First-principles data

Ba$_{3}$ZrSn$_{2}$O$_{9}$ (space group No. 123), +1% [001] uniaxial strain / DFT (PBEsol) / energy relative to the unstrained cell: 1.018 meV/atom / uniaxial stress, positive in tension: 2.456 GPa
FeCo3 (space group P4/mmm) / DFT (PBEsol) / density of states within about 0.2 eV of the Fermi level: 1.081 states/eV per atom / mean Fermi velocity: 3.123 10⁵ m/s / spin polarisation near the Fermi level: -58.60 % / largest spin moment on one atom: 2.369 μB / Drude plasma energy (mean over directions): 6.545 eV / Drude plasma energy (in the basal plane): 6.714 eV
Heusler Ni2MnSn (space group Fm-3m), -2.25% biaxial strain in the (111) plane / PW91 / net magnetic moment: 0.97 μB per atom [measured: unstrained Ni2MnSn (Fm-3m): saturation moment per atom = 1.02 μB]
SnSi$_{3}$ (space group No. 160), ε$_{biax}$ = -0.75% in the (0001) plane / DFT (PBEsol) / volume: 23.1 Å³ per atom
zinc blende gallium(III) nitride (space group No. 216), ε$_{biax}$ = +2% in the (110) plane / r²SCAN+D4 / hole mass (harmonic mean over directions): 0.368 m_e / energy relative to the unstrained cell: 11.65 meV/atom / mean in-plane stress, positive in tension: 8.149 GPa [measured: unstrained GaN (phase not stated): hole mass = 0.6 m_e (4 K)]
SrZrN$_{2}$ (space group No. 166) / DFT (PBEsol) / volume: 14.3 Å³ per atom
Tl (space group Im-3m) / DFT (PBE) / density of states within about 0.2 eV of the Fermi level: 0.497 states/eV per atom / mean Fermi velocity: 11.70 10⁵ m/s / Drude plasma energy (mean over directions): 7.965 eV / resistivity times mean free path, ρλ (mean over directions): 9.959 10⁻¹⁶ Ω m²
CdZnSeTe (space group No. 25) / rev-vdW-DF2 / volume: 29.6 Å³ per atom
L10 TiGa (space group P4/mmm) / r2SCAN meta-GGA / lowest optical phonon at the zone centre (negative if imaginary): 200.0 cm⁻¹
CoZnCr$_{4}$O$_{8}$ (space group No. 216) / rigid-ion Morse (force field) / lowest optical phonon at the zone centre (negative if imaginary): 161.2 cm⁻¹
AlB2-type titanium diboride, pressurized to 12 GPa / DFT (PBE) / density of states within about 0.2 eV of the Fermi level: 0.125 states/eV per atom
In$_{2}$NAs (space group No. 160) / r2SCAN meta-GGA / volume: 21.5 Å³ per atom
AuAg2Sb (space group P-6m2) / MACE-MPA-0 (machine-learned potential) / volume: 20.5 Å³ per atom
K$_{2}$TaNbO$_{6}$ (space group No. 123), +4.5% shear, axes [110] and [001] / DFT (PBEsol) / energy relative to the unstrained cell: 7.749 meV/atom / shear stress: 4.359 GPa
BaPbSn$_{2}$O$_{6}$ (space group No. 125) / SevenNet-0 (machine-learned potential) / volume: 14.4 Å³ per atom
rutile vanadium dioxide (space group No. 136), ε$_{biax}$ = +1.6% in the (100) plane / DFT (PBE) / volume: 10.1 Å³ per atom [measured: unstrained VO2 (P42/mnm): volume = 9.77 Å³/atom (diffraction)]